DFT results

## Li2Al in Cmmm
r²SCAN+rVV10 results
volume per atom: 16.3 Å³/atom

## ordered K1.5Na0.5Mo0.5W0.5O4 in P3m1, trigonal, -0.5% uniaxial strain along [11-20]
MACE-MPA-0 (machine-learned potential) results
remark: doubtful: the cells may differ in a second way, such as a distortion that only some of them made, so their differences needn't come from the stated change
volume per atom: 18.6 Å³/atom

## GeSi7 in P-43m, +1.2% uniaxial strain along [111]
PBEsol results
volume per atom: 20.5 Å³/atom

## Ag2O in P42/mnm, tetragonal
MACE-MPA-0 (machine-learned potential) results
volume per atom: 16.7 Å³/atom
measured: Ag2O (Pn-3m): volume 17.98 Å³/atom (diffraction)

## GeTe in P3m1, trigonal
rev-vdW-DF2 results
volume per atom: 30.4 Å³/atom
measured: GeTe (Fm-3m): volume 27.16 Å³/atom (diffraction)

## ordered Al0.5Ga0.5P0.75As0.25 in Fmm2, orthorhombic
MACE-MPA-0 (machine-learned potential) results
volume per atom: 21.5 Å³/atom

## Cu2GaAsSe4 in I-42m
LDA results
volume per atom: 22.0 Å³/atom

## Al2ZnAgLa in I-4m2, tetragonal
PET-MAD-S 1.6 (machine-learned potential) results
volume per atom: 20.5 Å³/atom

## Zr2Hf in P-6m2, hexagonal
SCAN results
volume per atom: 22.5 Å³/atom

## CaRhP in P63/mmc
r2SCAN results
volume per atom: 19.5 Å³/atom

## ZrS2 in R-3m, rhombohedral, +3% biaxial strain in the (0001) plane
vdW-DF2 results
volume per atom: 26.3 Å³/atom

## Ti4NbC4 in I4/m
LDA results
volume per atom: 11.0 Å³/atom

## CuZnLa2 in Amm2, orthorhombic
PET-OMat-S (machine-learned potential) results
volume per atom: 26.0 Å³/atom

## Ti2TaNbC4 in P4mm
LDA results
volume per atom: 10.3 Å³/atom

## HfCrN in P4/nmm
PET-OMat-S (machine-learned potential) results
volume per atom: 12.0 Å³/atom

## NiPtRuW in I-4m2, tetragonal
PBEsol results
volume per atom: 13.6 Å³/atom